{"compound": "BN", "space_group": "P6₃/mmc", "method": "HSE06", "calculated Eg (direct) [eV]": 6.11, "crystal density [g/cm3]": 1.90, "decomposition energy ΔEd (compound minus competing phases) [meV per atom]": -1208, "measured": "BN (cubic, zincblende, F-43m): density 3.48 g/cm³ (theoretical density); BN (hexagonal (h-BN), P63/mmc): smallest direct gap 6.4 eV (film, 300 K, photocurrent spectroscopy)"}
{"compound": "CaZrSb2", "space_group": "R-3m", "system": "compare: mixture", "method": "RPBE against the same mixture relaxed again", "RPBE energy relative to the mixture of competing phases [meV per atom]": 5}
{"compound": "Al₁₅Lu₁₇O₄₈", "space_group": "P-1", "method": "HSEsol", "net magnetization [Bohr magnetons per atom]": 0.0}
{"compound": "V₄Sc₂AgKO₁₄", "space_group": "Pc", "method": "HSE06", "calculated bandgap energy [eV]": 4.5}
{"compound": "Pb₂O₃", "space_group": "R-3", "method": "HSE06", "calculated Eg (direct) [eV]": 3.07}
{"compound": "Cr₈Y₇O₂₄", "space_group": "Cm", "system": "ion: Cu, by: interstitial, directions: 1", "method": "r2SCAN (on a learned potential's structures, which DFT didn't relax again where its forces were small, with any size correction from that potential's own relaxations)", "remark": "here with no correction for the supercell's size", "Em (Cu_i, lowest-barrier path) [eV]": 6.40}
{"compound": "Cs₅H₄", "space_group": "P-3m1", "method": "r2SCAN+rVV10", "energy barrier for interlayer sliding [meV/Å²]": 0.06, "sliding barrier ΔE_slide (larger value if there are two inequivalent gaps) [meV/Å²]": 0.06}
{"compound": "AuRhYSi", "space_group": "Cmcm", "method": "PBEsol", "volume per atom [Å³/atom]": 18}
{"compound": "AcSi", "space_group": "Cmcm", "system": "(021) face", "method": "r2SCAN+rVV10", "E_vac − EF [eV]": 2.3}
{"compound": "Pb2MgZn7Sn2O8", "space_group": "P1", "system": "(001) surface", "method": "r2SCAN+rVV10", "surface energy per unit area [J/m²]": 0.4}
{"compound": "Ir3Sn7", "space_group": "Im-3m", "system": "(211) surface", "method": "r²SCAN", "surface energy per unit area [J/m²]": 0.7}
{"compound": "LuSi", "space_group": "Pnma", "method": "r²SCAN", "modulus of rigidity (G) [GPa]": 78, "tensile modulus [GPa]": 185}
{"compound": "Pd₆Ge₂Bi", "space_group": "P-62m", "method": "RPBE", "E_ads(H) from RPBE [eV]": -0.18, "RPBE-calculated adsorption energy E_ads for CO [eV]": -1.14, "RPBE-calculated ΔE_ads(H) − ΔE_ads(CO) [eV]": 0.96}
{"compound": "ordered In₀.₅Ga₀.₅N", "space_group": "Pmc2₁", "method": "r2SCAN+rVV10", "formation energy [eV/atom]": -0.4}
{"compound": "WVO₅", "space_group": "P2₁2₁2₁", "method": "r2SCAN+U", "formation energy [eV/atom]": -2.3}
{"compound": "Y7As3Se6", "space_group": "P-31m", "method": "r2SCANh", "calculated bandgap energy [eV]": 1.1}
{"compound": "Al₁₃O₂₀", "space_group": "C2/m", "system": "compare: mixture", "method": "PBEsol against the same mixture relaxed again", "energy above the competing phase assemblage at the GGA-PBEsol level [meV per atom]": 67}
{"compound": "TiSc₂O₅", "space_group": "C2/c", "method": "r²SCAN", "net magnetization [Bohr magnetons per atom]": 0.0}
{"compound": "Cu₃K₃As₂S₆", "space_group": "R32", "method": "HSE06", "volume per atom [Å³/atom]": 34}
{"compound": "ScCsSe₂", "space_group": "R-3m", "method": "r2SCAN+rVV10", "modulus of rigidity (G) [GPa]": 27, "tensile modulus [GPa]": 68}
{"compound": "AlAs", "space_group": "Pbca", "method": "r2SCAN+rVV10", "bulk modulus B [GPa]": 68, "measured": "AlAs (F-43m): bulk modulus 75.3 GPa"}
{"compound": "Rb2SrTaO3N", "space_group": "Pc", "method": "an estimate of Ce³⁺'s light (r2SCAN+U ΔSCF and a learned potential's force constants)", "Ce(III) luminescence Stokes shift (est.) [eV]": 0.29, "estimated bandwidth of each component of the Ce³⁺ emission doublet at 300 K [meV]": 225}
{"compound": "Rb5CuPu6Cl36", "space_group": "P3", "method": "r2SCAN+U", "remark": "the magnetic order is undecided", "maximum atomic magnetic moment μ_max [μB]": 3.40, "saturation magnetisation μ_0M_s [T]": 0.00, "energy of the lowest non-ferromagnetic order relative to the ferromagnetic state [meV per magnetic atom]": 0.0}
{"compound": "NdErNi", "space_group": "Cmcm", "method": "r²SCAN", "modulus of rigidity (G) [GPa]": 21, "tensile modulus [GPa]": 55}
{"compound": "Ni₂CuTe₂", "space_group": "Pmm2", "system": "(001) face", "method": "learned potential, on a structure that it relaxed and DFT didn't", "E_ads of CO (MLIP energy and geometry, no DFT relaxation) [eV]": -0.95}
{"compound": "CsCl-type RhLu", "system": "(221) face", "method": "r²SCAN", "surface energy per unit area [J/m²]": 1.8}
{"compound": "RbHfAsS", "space_group": "R3m", "method": "r²SCAN", "formation energy [eV/atom]": -1.3}
{"compound": "CoTaSi", "space_group": "F-43m", "method": "r²SCAN", "modulus of rigidity (G) [GPa]": 126, "tensile modulus [GPa]": 317}
{"compound": "RuGe₈Te₂", "space_group": "P-3m1", "method": "r²SCAN", "crystal density [g/cm3]": 5.95, "decomposition energy ΔEd (compound minus competing phases) [meV per atom]": 78, "energy of cohesion [eV/atom]": 3.84, "electronic density of states at the Fermi level N(EF) [per eV per atom]": 0.02}
{"compound": "BaCdO2", "space_group": "P3221", "method": "HSE06", "calculated Eg (direct) [eV]": 2.99}
{"compound": "Ra2InTaO6", "space_group": "Fm-3m", "method": "r²SCAN", "bulk modulus B [GPa]": 154}
{"compound": "NiRhAl2", "space_group": "P4/mmm", "system": "(102) surface, no spin", "method": "r2SCAN+rVV10", "E_vac − EF [eV]": 5.0}